compound & symmetry & system & functional & remark & net magnetic moment [μB per atom] & measured \\
\hline
Zr2VWSe8 & - & nanosheet, fixed Zr2VWS8 cell & r2SCAN meta-GGA & doubtful & 0.16 & - \\
CaCu3Ru4O12 & Im-3 & - & DFT (PBEsol) & - & 0.00 & - \\
monoclinic CoPt3Ni2 & P2/m, no. 10 & - & DFT (PBEsol) & - & 0.71 & - \\
tetragonal VTaO4 & I41md, no. 109 & +2% biaxial strain in (001), no Poisson relaxation & DFT (PBEsol) & - & 0.33 & - \\
orthorhombic Mn2IrCu & Pmmm, no. 47 & uniaxial strain ∥ [100]: -2.4% & DFT (PBE) & - & 0.00 & - \\
rhombohedral ReNa2Cl6 & R-3, no. 148 & - & HSE06@PBE & not the ground state & 0.33 & - \\
tetragonal Pb3SnRu2O9 & P4/mmm, no. 123 & - & vdW-DF-cx & - & 0.24 & - \\
tetragonal Ca2Mn2N & P4/mmm, no. 123 & - & HSE06 hybrid DFT & - & 0.00 & - \\
Mn3Ni2AgP3 & Amm2 & -1.6% biaxial strain in the (001) plane & DFT-LDA & - & 0.63 & - \\
orthorhombic TiNbCo4 & Pmma, no. 51 & +2.4% biaxial strain in (010), no Poisson relaxation & DFT (PBE) & - & 0.27 & - \\
monoclinic Li2MnSi2O6 & C2/c, no. 15 & - & r2SCAN meta-GGA & - & 0.46 & - \\
orthorhombic Mn2Fe3Co3 & Pmm2, no. 25 & +3.6% uniaxial deformation along [100], cell otherwise fixed & r2SCAN meta-GGA & - & 2.41 & - \\
tetragonal Sr2RuNbO6 & P4/mmm, no. 123 & - & r2SCAN meta-GGA & - & 0.10 & - \\
MnRuAs & P-62m & - & DFT-LDA & - & 1.30 & net moment = 1.32 μB/atom (from the saturation magnetisation) \\
hexagonal Lu2CrAl3 & P63/mmc, no. 194 & - & DFT (PBE) & - & 0.46 & - \\
orthorhombic KNaMn4O8 & Pmmn, no. 59 & - & r2SCAN meta-GGA & - & 1.00 & - \\
orthorhombic CrBiO4 & Cmcm, no. 63 & - & DFT (PBEsol) & - & 0.17 & - \\
hexagonal MoVSe4 & P-6m2, no. 187 & - & DFT-LDA & - & 0.12 & - \\
cubic InCoF4 & P-43m, no. 215 & - & LAK & - & 0.38 & - \\
rhombohedral FeCSe3 & R-3c, no. 167 & - & DFT (PBE) & - & 0.31 & - \\
orthorhombic Li2BeCrO4 & C2221, no. 20 & - & PBE+U & - & 0.25 & - \\
cubic CaCoO3 & - & - & DFT (PBEsol) & doubtful & 0.49 & - \\
low-temperature 4H-strontium manganite & - & under biaxial strain of +1.5% in the (001) plane & DFT (PBEsol) & not the ground state & 0.60 & - \\
VTaAs2Br2 & - & nanosheet, under an in-plane biaxial strain of -0.5% & DFT (PBEsol) & - & 0.18 & - \\